crystal; symmetry; case; method; remark; result; measured
ordered MnNi2Si0.5Ge0.5; P4/mmm, No. 123; -; SevenNet-0 (machine-learned potential); without LO-TO splitting; ω_max(Γ) 267 cm^-1; -
intermetallic CoPt2Cu; P4/mmm, No. 123; -; EAM (force field); -; cell volume per atom 12.9 Å³/atom; -
MnPdTe (manganese palladium telluride); R3m, No. 160; -; PBEsol+SOC; -; "maximum spin magnetic moment on a single atom 4.076 μB; highest atom-resolved orbital moment mL in absolute value 0.021 μB"; -
Fr2CuCl5; P4/mmm; -0.75% biaxial strain in the (001) plane; PBEsol; -; cell volume per atom 32.2 Å³/atom; -
CaPb2S3 (calcium lead sulfide); I4/mmm, No. 139; -; HSE06; -; calculated energy band gap 1.54 eV; -
BaNbP2 (barium niobium phosphide); R-3m, No. 166; -; PET-MAD-S 1.6 (machine-learned potential); -; "modulus of rigidity (Hill average) 55.61 GPa; Young's modulus (Voigt–Reuss–Hill average) 137.4 GPa; second-order elastic constant C11 152.7 GPa; second-order elastic constant C12 39.61 GPa; second-order elastic constant C13 57.70 GPa; second-order elastic constant C33 168.2 GPa"; -
C12H12Cl4N2Ni; P-1; -; PET-OMat-S+D3(BJ) (machine-learned potential); -; cell volume per atom 11.2 Å³/atom; -
intermetallic Sr2PtCu; P63/mmc, No. 194; biaxial ε∥ = -1.5%, (0001) plane; CHGNet 0.3.0 (machine-learned potential); -; cell volume per atom 32.0 Å³/atom; -
FrCrSe2 (francium chromium selenide); R-3m, No. 166; -; r²SCAN; -; compression modulus 46 GPa; -
RuPN; P21/c, No. 14; -; PET-OMat-S (machine-learned potential); -; compression modulus 223 GPa; -
ordered Hf0.5Zr0.5Ni2; F-43m, No. 216; -; PBEsol; -; lowest zone-centre optic mode frequency (negative when imaginary) 91.08 cm^-1; -
AgYTe2 (silver yttrium telluride); I-42d, No. 122; -; TM; -; calculated energy band gap 1.57 eV; -
V6NiP (vanadium nickel phosphide); P-3, No. 147; -; r²SCAN; -; "near-Fermi-level density of states (DOS, window half-width ≈ 0.4 eV) 1.019 states/eV per atom; total energy with respect to the Pm-3-ordered phase -20.73 meV/atom"; -
HfSnPtSe6 (hafnium tin platinum selenide); R3, No. 146; -; TM; -; CBM effective mass 1.13 mₑ; -
NbWMoS6 (niobium tungsten molybdenum sulfide); P3m1, No. 156; uniaxially strained by +1.5% along [11-20]; r2SCAN+D3(BJ); -; cell volume per atom 18.4 Å³/atom; -
ordered Zr1.5Ti0.5CIn; P3m1, No. 156; -; PBEsol; -; cell volume per atom 17.1 Å³/atom; -
Ru2ZnGa; I4/mmm; -; PBEsol; -; compression modulus 189 GPa; -
Pb2BeSnTe4 (lead beryllium tin telluride); P2/m, No. 10; -; PBEsol; -; "near-Fermi-level density of states (DOS, window half-width ≈ 0.2 eV) 0.095 states/eV per atom; modulus of rigidity (Hill average) 23.94 GPa; Young's modulus (Voigt–Reuss–Hill average) 61.78 GPa; isotropic Poisson ratio (VRH) 0.290; polycrystalline longitudinal sound velocity 3.278 km s⁻¹; transverse sound velocity vt of the polycrystalline aggregate 1.781 km s⁻¹"; -
ordered Cd0.5Zn0.5Te; P-4m2, No. 115; ε = +3% along [110], all other strain components zero; HSEsol; -; "calculated Eg (direct) 1.427 eV; median optical excitation energy 4.798 eV"; -
intermetallic Ti4CoNi3; P-1, No. 2; P-1-ordered, unlike-pair fraction 38%; HSE06; doubtful: it includes the strain energy of another functional's geometry; energy relative to the Cm ordering with 50% unlike pairs -4.014 meV/atom; -
Ta3GaC2 (tantalum gallium carbide); P63/mmc, No. 194; -; HSE06; -; near-Fermi-level density of states (DOS, window half-width ≈ 0.4 eV) 0.127 states/eV per atom; -
CdSn3O4 (cadmium tin oxide); I4mm, No. 107; -; r²SCAN; -; calculated Eg (direct) 1.452 eV; -
Ge5Si4C; Imm2, No. 44; -; GFN1-xTB (tight binding); -; near-Fermi-level density of states (DOS, window half-width ≈ 0.2 eV) 0.054 states/eV per atom; -
In2AlN2As; P3m1, No. 156; biaxial ε∥ = -1%, (0001) plane; HSE06; -; calculated energy band gap 0.00 eV; -
Hf2Ir2Co2InSn; P-4m2, No. 115; -; PBEsol; -; "power reflection coefficient at 589 nm 49.05 %; index of refraction n for 589 nm light 4.052; optical constant k at λ = 589 nm 2.508; index of refraction n for 193 nm light 1.801; optical constant k at λ = 193 nm 2.269"; -
MgMnO3 (magnesium manganese oxide); Cmcm, No. 63; lattice parameters set to MgVO3 values; HSE06; -; maximum spin magnetic moment on a single atom 2.735 μB; unstrained MgMnO3 (R-3): ordered moment 2.527 μB (for Mn, 3 K, powder neutron diffraction)
WSSe; P3m1, No. 156; biaxial ε∥ = -0.75%, (0001) plane; rev-vdW-DF2; doubtful; hole effective mass (harmonic mean over directions) 0.969 mₑ; -
Mo4N3 (molybdenum nitride); C2/m, No. 12; -; PET-MAD-S 1.6 (machine-learned potential); -; cell volume per atom 10.8 Å³/atom; -
Hf2S2SeTe; Cm; at 2 GPa; r2SCAN+D3(BJ); -; "maximum first-shell Te–neighbour separation r_max 2.857 angstrom; volume change -5.696 %"; -
CIn4Cl6O; R3m, No. 160; -; rVV10; -; ΔEf -0.87 eV/atom; -
ordered Rb0.5K2.5P; P3m1, No. 156; -; r²SCAN; -; calculated Eg (direct) 0.658 eV; -
WTiS2Se2; P-6m2; +1.2% biaxial strain in the (0001) plane; r2SCAN+rVV10; doubtful: the average over energy may be far from the value at the Fermi level itself, and can even change the other way; near-Fermi-level density of states (DOS, window half-width ≈ 0.2 eV) 0.469 states/eV per atom; -